Q: What does r2SCAN give for monoclinic BaSrV2O7 (space group C2, No. 5)?
A: The calculated band gap E_g is 3.74 eV.

Q: What does r2SCAN give for hexagonal Ba2Ag2SnAs (space group P-6m2, No. 187)?
A: The phonon-limited basal-plane resistivity at 300 K is 34.75 μΩ·cm, the e-ph resistivity at 300 K (I ∥ c) is 4603 μΩ·cm, the EPC constant λ is 0.430 and the electron mean free path λ (300 K) is 10.27 nm.

Task: estimate the HSE06 result for trigonal mercury telluride (HgTe) (space group P3221, No. 154) (remark: without LO-TO splitting).
Answer: highest Γ-point phonon frequency 183 cm-1
Experiment gives HgTe (zinc blende, F-43m) a highest zone-centre phonon of 116 cm⁻¹ (film, 1.5 K, resonant Raman scattering).

Q: What does r2SCAN give for Rh4AgLi (space group Pmmm) (+1.2% shear strain between [010] and [001])?
A: The lowest zone-center optical phonon frequency (negative if imaginary) is 73.62 cm-1.

Q: What does HSE06 give for In3Ga2Al2P7 (space group R3m)?
A: The calculated lowest direct bandgap is 1.950 eV.

Q: What does PBEsol give for tetragonal Pt2PdGa (space group P4/mmm, No. 123)?
A: The lowest zone-center optical phonon frequency (negative if imaginary) is 69.28 cm-1, the phonon-limited basal-plane resistivity at 300 K is 4.470 μΩ·cm, the e-ph resistivity at 300 K (I ∥ c) is 6.961 μΩ·cm, the EPC constant λ is 0.189 and the electron mean free path λ (300 K) is 17.55 nm.

Task: estimate the HISS result for orthorhombic In3ScAl2Sb6 (space group Pmm2, No. 25).
Answer: CBM effective mass 0.34 mₑ

Task: estimate the PBEsol+D3(BJ) result for CdZn3Se2Te2 (space group Cm).
Answer: cell volume per atom 25.7 Å3/atom

Task: estimate the PET-OMat-S (machine-learned potential) result for tetragonal silver gallium selenide (AgGaSe2) (space group P-4m2, No. 115).
Answer: average κ_L at 300 K 2.009 W/mK, in-plane (⊥ c) lattice thermal conductivity at 300 K 2.230 W/mK, c-axis lattice thermal conductivity at 300 K 1.568 W/mK and direction-averaged lattice contribution to the thermal conductivity at 300 K with every element isotopically pure 2.022 W/mK
Experimentally, AgGaSe2 (I-42d) has a thermal conductivity of 1.1 W/(m K) (single crystal, in the basal plane) and a thermal conductivity of 1 W/(m K) (single crystal, along c). Experimentally, AgGaSe2 (I-42d) has a thermal conductivity of 1.1 W/(m K) (295 K, earlier value).

Task: estimate the PBEsol result for Li2Mg2TlGaO6 (space group C2).
Answer: orientationally averaged effective hole mass (harmonic average) 1.040 mₑ, arithmetic mean of the Voigt and Reuss shear moduli 76.54 GPa, polycrystalline Young's modulus (Hill) 191.8 GPa, Poisson's ratio (Hill) 0.253 and longitudinal wave speed c_L in a polycrystal 6.198 km s⁻¹

Q: What does PBEsol give for tetragonal Pd4AgAl5 (space group P4/mmm, No. 123)?
A: The ΔH_f is -0.74 eV per atom.

Task: estimate the B3LYP+SOC result for rhombohedral RaPdBr6 (space group R-3m, No. 166).
Answer: calculated band gap E_g 1.30 eV

Task: estimate the HSE06 result for Hf2V3Pt (space group R-3m) (+1.5% uniaxial strain along [0001], other dimensions held).
Answer: lowest zone-center optical phonon frequency (negative if imaginary) 104.4 cm-1

Task: estimate the LDA result for Bi2Te3-type indium(III) telluride (remark: without LO-TO splitting).
Answer: highest Γ-point phonon frequency 146 cm-1

Task: estimate the mTASK result for rhombohedral KMg4Sb3 (space group R-3m, No. 166).
Answer: CBM effective mass 0.31 mₑ

Q: What does HSE06 give for Rb3ClIBr (space group Imm2)?
A: The calculated band gap E_g is 4.96 eV.

Q: What does PBEsol give for triclinic RbCdAsBr3Cl3 (space group P1, No. 1)?
A: The ΔH_f is -1.09 eV per atom.

Q: What does PBEsol give for Al2TeSe4 (space group I4/m) (+2% biaxial strain in the (001) plane)?
A: The lowest zone-center optical phonon frequency (negative if imaginary) is 90.99 cm-1, the average κ_L at 300 K is 3.973 W/mK, the in-plane (⊥ c) lattice thermal conductivity at 300 K is 3.402 W/mK, the c-axis lattice thermal conductivity at 300 K is 5.116 W/mK and the direction-averaged lattice contribution to the thermal conductivity at 300 K with every element isotopically pure is 4.071 W/mK.

Task: estimate the PET-OMat-S (machine-learned potential) result for hexagonal BaSrAu4 (space group P6/mmm, No. 191).
Answer: cell volume per atom 27.8 Å3/atom

Task: estimate the PBEsol result for tetragonal CaMg3La2 (space group P4/mmm, No. 123).
Answer: compression modulus 32 GPa

Q: What does GW (G0W0@HSE06) give for tetragonal AgHg2ScSe4 (space group I-42m, No. 121) (using the AgHg2AlSe4 cell parameters)?
A: The calculated lowest direct bandgap is 1.789 eV.

Q: What does PBEsol give for monoclinic CdZn2HgSeTe3 (space group Cm, No. 8) (biaxially strained by +2% in the (001) plane, cell otherwise fixed)?
A: The strain energy is 7.175 meV atom⁻¹ and the average in-plane normal stress (+ tensile, − compressive) is 1.866 GPa.

Task: estimate the PET-OMat-S (machine-learned potential) result for tetragonal Ti2Mo2Rh (space group I4/mmm, No. 139).
Answer: compression modulus 193 GPa

Task: estimate the r2SCAN result for monoclinic Ba2Sr2AsSbBr2 (space group P2/m, No. 10) (remark: without LO-TO splitting).
Answer: highest Γ-point phonon frequency 145 cm-1

Q: What does PBEsol give for tetragonal Cd4HgSeTe4 (space group I-4, No. 82) (+1.2% uniaxial strain parallel to [110]) (remark: without LO-TO splitting)?
A: The highest Γ-point phonon frequency is 173 cm-1.

Task: estimate the HSE06 result for orthorhombic TaAg2 (space group Cmcm, No. 63).
Answer: calculated band gap E_g 0.00 eV

Task: estimate the PBEsol result for rhombohedral SrPtH2 (space group R-3m, No. 166).
Answer: compression modulus 45 GPa

Q: What does LAK give for Mg3Cd2ZnTe6 (space group P-4m2)?
A: The calculated lowest direct bandgap is 2.204 eV.

Q: What does optB88-vdW give for monoclinic Cd3PFI2 (space group Pm, No. 6)?
A: The CBM effective mass is 0.19 mₑ.

Task: estimate the PBEsol result for orthorhombic In2Ga2AlSb5 (space group Imm2, No. 44) (remark: without LO-TO splitting).
Answer: highest Γ-point phonon frequency 309 cm-1

Task: estimate the sX-LDA result for beta-cristobalite silica (space group I-42d, No. 122) (-2% uniaxial strain parallel to [110]).
Answer: calculated lowest direct bandgap 7.450 eV
When unstrained SiO2 (P42/mnm) is measured, the optical gap is 8.75 eV (single crystal, 290 K, optical absorption threshold).

Task: estimate the PBEsol result for tetragonal Sc3CoNiPt (space group I4/mmm, No. 139).
Answer: near-Fermi-level density of states (DOS, window half-width ≈ 0.4 eV) 0.628 states/eV per atom, spin polarization P close to the Fermi level 1.45 %, Γ-point frequency of the computational cell's topmost phonon branch 291.9 cm-1, maximum site-projected spin moment 0.587 μ_B and mixing enthalpy with respect to P4/mmm Sc3CoNi2 and P4/mmm Sc3CoPt2 -10.73 meV atom⁻¹